{"compound": "hexagonal close-packed thallium", "system": "at 4.5 GPa", "method": "DFT (LDA)", "bulk resistivity × MFP, basal plane [10⁻¹⁶ Ω m²]": 11.43, "out-of-plane (c-axis) ρλ product [10⁻¹⁶ Ω m²]": 8.065}
{"compound": "TiCr3N4", "space_group": "Pm-3m, No. 221", "method": "HSEsol", "remark": "not the ground state", "largest on-site spin moment [μ_B]": 2.710}
{"compound": "PdCoGeSi", "space_group": "Pm, No. 6", "method": "DFT-PBEsol", "atomic volume [Å3/atom]": 13.6}
{"compound": "Al4HfZrC5", "space_group": "R3m", "system": "-1.2% biaxial strain in the (0001) plane", "method": "DFT-PBEsol", "(0001) out-of-plane strain [%]": 0.537}
{"compound": "Ti2CO2", "space_group": "I-4m2", "method": "PET-OMat-S+D3(BJ) (machine-learned potential)", "atomic volume [Å3/atom]": 12.1}
{"compound": "CuGaO2", "space_group": "P3m1", "expt.": "CuGaO2 (rhombohedral delafossite, R-3m): highest zone-centre phonon 729 cm⁻¹ (Raman spectroscopy)", "method": "SevenNet-0 (machine-learned potential)", "remark": "without LO-TO splitting", "highest phonon wavenumber at q = 0 (without LO–TO splitting) [1/cm]": 563}
{"compound": "GaNbS4", "space_group": "P2/m, No. 10", "method": "HSE03", "remark": "doubtful: the step to a band edge, which was taken from another method's bands, may not hold here", "computed bandgap [eV]": 0.00}
{"compound": "HfZrNi2Si4", "space_group": "Pm", "method": "DFT-PBEsol", "atomic volume [Å3/atom]": 13.9}
{"compound": "ferroelectric LiNbO3", "space_group": "R3c", "expt.": "formation enthalpy -1342 kJ/mol (rhombohedral, powder, 298 K, oxide melt solution calorimetry with thermochemical cycle)", "method": "DFT-PBEsol", "remark": "doubtful: it includes the strain energy of another functional's geometry", "enthalpy of formation [eV atom⁻¹]": -2.65}
{"compound": "Li6ZnCl8", "space_group": "Fm-3m, No. 225", "method": "DFT-PBE", "enthalpy of formation [eV atom⁻¹]": -1.70}
{"compound": "TaNbSiGe", "space_group": "Pmm2, No. 25", "method": "DFT-PBE", "atomic volume [Å3/atom]": 16.7}
{"compound": "Mn2STe", "space_group": "R-3m", "method": "SCAN", "largest on-site spin moment [μ_B]": 4.041}
{"compound": "NaBiH6", "space_group": "R-3, No. 148", "system": "+0.75% biaxial strain in the (0001) plane", "method": "DFT-PBE", "remark": "doubtful", "D(E) averaged from about 0.2 eV below to about 0.2 eV above E_F [states/eV per atom]": 0.061}
{"compound": "CsCl-type CsI", "space_group": "Pm-3m", "system": "-2.4% biaxial strain in the (110) plane", "expt.": "unstrained CsI (Pm-3m): density 4.51 g/cm³ (298 K, unactivated)", "method": "DFT-PBE", "mass density [g/cm^3]": 4.366, "average nearest-neighbor distance ⟨d_NN⟩ [Å]": 3.947, "d_min(I–first shell) [Å]": 3.947, "d_max from I to its first coordination shell [Å]": 4.063, "(110) out-of-plane strain [%]": 1.844}
{"compound": "SnGeSi2O8", "space_group": "P2/m, No. 10", "method": "MACE-MPA-0+D3(BJ) (machine-learned potential)", "lowest optical phonon frequency at Γ (imaginary shown as negative) [1/cm]": 154.5}
{"compound": "MoIr", "space_group": "P-6m2, No. 187", "expt.": "MoIr (Pmma): volume 14.64 Å³/atom (diffraction)", "method": "DFT (r2SCAN)", "atomic volume [Å3/atom]": 14.8}
{"compound": "CuPt-ordered GaAlAs2", "system": "at 1.5 GPa", "method": "DFT (r2SCAN)", "length of lattice vector a [Å]": 3.986, "c [Å]": 19.52, "mass density [g/cm^3]": 4.573, "average nearest-neighbor distance ⟨d_NN⟩ [Å]": 2.440, "d_min(Ga–first shell) [Å]": 2.442, "d_max from Ga to its first coordination shell [Å]": 2.443}
{"compound": "Ba3Ti2SnO9", "space_group": "Pmm2, No. 25", "system": "-0.8% uniaxial strain along [100]", "method": "rigid-ion Morse (force field)", "remark": "doubtful", "atomic volume [Å3/atom]": 13.2}
{"compound": "WMoN2", "space_group": "P-3m1", "method": "SevenNet-0 (machine-learned potential)", "atomic volume [Å3/atom]": 10.3}
{"compound": "MgMnF4", "space_group": "Cmmm, No. 65", "system": "+3% uniaxial strain along [010]", "method": "BLYP+U", "largest on-site spin moment [μ_B]": 4.694}
{"compound": "BeZn3Te4", "space_group": "Pm, No. 6", "method": "DFT-PBEsol", "remark": "doubtful: it includes the strain energy of another functional's geometry", "energy relative to the Cm ordering with 42% unlike pairs [meV atom⁻¹]": 4.185}
{"compound": "MoReS2Se2", "space_group": "P-6m2, No. 187", "method": "rev-vdW-DF2", "enthalpy of formation [eV atom⁻¹]": -0.53}
{"compound": "Al3PAsSb", "space_group": "P3m1, No. 156", "system": "-1.5% biaxial strain in the (0001) plane", "method": "DFT (r2SCAN)", "atomic volume [Å3/atom]": 23.6}
{"compound": "K4ZnBiAs", "space_group": "R3m", "system": "+1% biaxial strain in the (10-10) plane, other dimensions held", "method": "PET-OMAD-S (machine-learned potential)", "lowest optical phonon frequency at Γ (imaginary shown as negative) [1/cm]": 20.80}
{"compound": "PZT 50/50", "space_group": "P4mm, No. 99", "system": "+2.4% biaxial strain in the (001) plane", "method": "DFT-PBEsol", "remark": "without LO-TO splitting", "highest phonon wavenumber at q = 0 (without LO–TO splitting) [1/cm]": 789}
{"compound": "AlCd2", "space_group": "I4/mmm, No. 139", "method": "MACE-MPA-0 (machine-learned potential)", "atomic volume [Å3/atom]": 21.6}
{"compound": "PbSnBr2I2", "space_group": "Pm, No. 6", "system": "+2.4% biaxial strain in the (001) plane", "method": "rev-vdW-DF2", "atomic volume [Å3/atom]": 39.0}
{"compound": "cubic boron arsenide", "expt.": "volume 13.63 Å³/atom (diffraction)", "method": "DFT-PBE", "atomic volume [Å3/atom]": 14.0}
{"compound": "La2TaNbO8", "space_group": "P2, No. 3", "system": "+0.5% uniaxial strain along [001]", "method": "DFT-PBEsol", "d_max from Nb to its first coordination shell [Å]": 2.234, "mean ε_trans [%]": -0.168}
{"compound": "Pt3PdGe2Si2", "space_group": "Pm, No. 6", "method": "DFT (r2SCAN)", "length of lattice vector a [Å]": 5.695, "cell parameter along the b axis [Å]": 3.629, "c [Å]": 6.090, "mass density [g/cm^3]": 11.78, "average nearest-neighbor distance ⟨d_NN⟩ [Å]": 2.435, "conventional-cell β [deg]": 90.28}
{"compound": "Al4Sb3As", "space_group": "P-43m, No. 215", "system": "on the lattice of Ga4Sb3As", "method": "DFT-PBE", "average nearest-neighbor distance ⟨d_NN⟩ [Å]": 2.592, "mean bond length between the Al site and its 4 nearest neighbours [Å]": 2.644}
{"compound": "Co2GeSi", "space_group": "P21, No. 4", "system": "+1.8% shear strain between [010] and [100]", "method": "PW91", "elastic strain energy [meV atom⁻¹]": 1.183, "shearing stress (τ) [GPa]": 1.800}